B2 NiMn [Pm-3m] by PET-OMat-S (machine-learned potential) → volume 12.4 Å³/atom; vs observed: volume 13.23 Å³/atom (diffraction)
CdZn3SSe3 [Cm] by PET-OMat-S (machine-learned potential) → shear modulus (Hill average) 24.59 GPa, Young's modulus (Hill average) 64.15 GPa, Poisson's ratio (Hill average) 0.304, longitudinal speed of sound in a polycrystal 4.198 km/s, transverse speed of sound in a polycrystal 2.226 km/s, elastic Debye temperature 256.2 K